Calculations on Rb2NiO2 (I4/mmm) with r2SCAN+rVV10 yield a shear modulus of 13 GPa and a Young's modulus of 35 GPa. Calculations on (HNO3)2(Cl2) (P21/c) with r2SCAN+D4 yield a volume of 14.1 Å³/atom. Calculations on MgThO3 (Pnma) (spin-restricted) with r2SCAN+U yield a density of 8.21 g/cm³. With HSE06, we obtain for Cd(OH)2·H2O (Pmn2_1) a computed least direct gap of 4.18 eV. Calculations on BaCO3 (R3m) with PBE yield a density of 4.19 g/cm³, an energy above competing phases of 22 meV/atom and a cohesive energy of 6.09 eV/atom. Experimentally, BaCO3 (witherite, Pnma) has a density of 4.29 g/cm³. With PBE linear response, we obtain for Fe5Al4 (I4/mmm) (transition: Curie) a Curie-Weiss temperature by linear response of 1128 K and a magnon bandwidth by linear response of 522 meV. With r2SCAN+rVV10, we obtain for Cs3AgI4 (I-43m) a volume of 44.6 Å³/atom. With r2SCAN, we obtain for BaTiTe3 (Cmc2_1) a volume of 32.6 Å³/atom. With r2SCAN0, we obtain for LiBeF3 (I4_1/a) a volume of 8.5 Å³/atom. With r2SCAN, we obtain for GdBi2O4F (P2/m) a volume of 15.8 Å³/atom. With r2SCAN, we obtain for Cr2MnSb3 (P63/mcm) a computed band gap of 0.00 eV. With PBE, we obtain for Zr3O (Im-3) a density of 6.41 g/cm³, an energy above competing phases of 226 meV/atom, a cohesive energy of 6.59 eV/atom and a states at Fermi level of 1.16 per eV per atom. Calculations on Fe2CoN (C222_1) with r2SCAN yield a density of 7.51 g/cm³, an energy above competing phases of 203 meV/atom, a cohesive energy of 4.69 eV/atom and a states at Fermi level of 0.41 per eV per atom. With r2SCAN, we obtain for Rb3Cu8S6 (C2/m) a volume of 19.2 Å³/atom. Experimentally, it has a volume of 19.62 Å³/atom (diffraction). With r2SCAN, we obtain for LiPt2Sn (Fm-3m) a magnetic moment of 0.00 μB/atom. With r2SCAN+rVV10, we obtain for CdCl2-type CdBr2 (R-3m) a formation energy of -1.05 eV/atom. Experiment gives it a formation enthalpy of -316 kJ/mol (298 K). Calculations on Mg2Ir5B2As (P4/mbm) with r2SCAN yield a volume of 13.1 Å³/atom. Calculations on dehydrated dioptase (CuSiO3) with r2SCAN yield a largest atomic moment of 0.67 μB, a magnetisation of 0.00 T and a lead of parallel spins over the best other order of -22 meV per magnetic atom. Calculations on WP2 (C2/m) with r2SCAN yield a formation energy of -0.38 eV/atom. With r2SCAN, we obtain for Cu6NiS7 (R3) a magnetic moment of 0.06 μB/atom. Calculations on MnSnO4 (I41md) with r2SCAN yield a magnetic moment of 0.00 μB/atom. Calculations on KLi3I4 (I-42m) with r2SCAN yield a density of 3.35 g/cm³, an energy above competing phases of 48 meV/atom and a cohesive energy of 2.75 eV/atom. Calculations on NaLi2BN2 (P-42_1m) with r2SCAN yield a formation energy of -0.84 eV/atom. Calculations on WMnFeB2 (Cmmm) with r2SCAN yield a volume of 9.9 Å³/atom. Calculations on MnMo2O4 (I41/amd) with r2SCAN+U yield a formation energy of -1.98 eV/atom. Calculations on B3O4Cl (P21) (no spin) with r2SCAN+rVV10 yield a shear modulus of 25 GPa and a Young's modulus of 58.1 GPa. Calculations on Fe2ClF5 (Imm2) with r2SCAN+rVV10 yield a formation energy of -2.35 eV/atom. Calculations on LuAgOSe (P4/nmm) with r2SCAN+rVV10, under hydrostatic pressure yield a bulk modulus under hydrostatic pressure of 91 GPa. With PBE, we obtain for GeTa2O7 (C2) a volume of 13.0 Å³/atom. With r2SCAN, we obtain for Ni9H (I-4m2) a formation energy of 0.04 eV/atom. Calculations on NaScS2 (R-3m) with r2SCANh yield a volume of 20.0 Å³/atom. Calculations on Nb2IrB2 (P4/mnc) (spin-restricted) with PBE yield a volume of 12.1 Å³/atom.